DFT results

We ran HSEsol on TlBaAsO4 (space group P212121) and found that its calculated energy band gap is 4.82 eV. We ran DFT-HSE06 on Au1 O5 Te1 Tl3 (space group P$\bar{1}$) and found that its calculated energy band gap is 1.81 eV. When KBi(SeO4)2 (space group R-3) is calculated with DFT-HSE06, the calculated energy band gap is 4.77 eV. When B1 Li2 Os2 (space group P6$_{3}$/mmc) is calculated with DFT-r2SCAN, the calculated energy band gap is 0.00 eV. We ran DFT-PBE on YPdSn (space group P-62m) and found that its calculated energy band gap is 0.00 eV. We ran r2SCAN+rVV10 on Cl1 F5 Te1 (space group P$\bar{1}$) and found that its calculated energy band gap is 3.74 eV. We ran r2SCAN+rVV10 on Fe4Br2Cl13 (space group P-1) and found that its calculated energy band gap is 0.77 eV. We ran DFT-HSE06 on BeSiSe3 (space group P42/mnm) and found that its calculated energy band gap is 2.58 eV. We ran DFT-r2SCAN on La5 Ni1 Pb3 (space group P6$_{3}$/mcm) and found that its calculated energy band gap is 0.00 eV. When Li5 N4 Re1 (space group Pmmn) is calculated with DFT-r2SCAN, the calculated energy band gap is 3.32 eV. When Ag1 Bi1 O1 S1 (space group P4/nmm) is calculated with DD-r2SCANH with spin-orbit coupling, the calculated energy band gap is 1.23 eV. In experiments on it, the band gap is 1.5 eV (tetragonal ZrSiCuAs type, powder, diffuse reflectance UV-Vis). When Pd1 S1 Se1 (space group Cc) is calculated with r2SCAN+rVV10, the calculated energy band gap is 1.08 eV. When Pd1 S1 Se1 (alloy, Pbca) is measured, the band gap is 0.65 eV. When Hg3 O4 Tl4 (space group P2/m) is calculated with DFT-HSE06, the calculated energy band gap is 1.24 eV. We ran G0W0 with spin-orbit coupling on KAgHgTeSe (space group Cmc21) and found that its calculated energy band gap is 1.87 eV. When Al1 As1 Co1 O5 (space group C2/c) is calculated with DFT-HSE06, the calculated energy band gap is 4.07 eV. When Co2 In6 Mn3 Rb1 (space group P6/mmm) is calculated with DFT-r2SCAN, the calculated energy band gap is 0.00 eV. We ran DFT-HSE06 on ordered K$_{0.5}$Na$_{0.5}$F (space group Fd$\bar{3}$m) and found that its calculated energy band gap is 8.43 eV. When NH4CdCl3-type RbPbI$_{3}$ is calculated with r2SCAN+rVV10, the calculated energy band gap is 2.76 eV. When Cr2 S3 (space group R$\bar{3}$c) is calculated with DFT-HSE06, the calculated energy band gap is 1.49 eV. In experiments on Cr2 S3 (phase not stated), the band gap is 0.9 eV (n-type). When Cu1 Mg1 Ni1 Sb1 (space group F$\bar{4}$3m) is calculated with DFT-r2SCAN, the calculated energy band gap is 0.00 eV. When Ac1 F2 Li1 Te1 (space group R$\bar{3}$m) is calculated with DFT-HSE06, the calculated energy band gap is 3.55 eV. When B2 Mg1 O4 (space group C2/c) is calculated with DFT-HSE06, the calculated energy band gap is 7.05 eV. We ran DFT-PBE on Nb1 Re1 (space group Pm$\bar{3}$m) and found that its calculated energy band gap is 0.00 eV. As measured, Nb1 Re1 (phase not stated) has a band gap of 0 eV (a metal, no gap). When O3-LiCrO$_{2}$ is calculated with DFT-r2SCAN, the calculated energy band gap is 2.99 eV.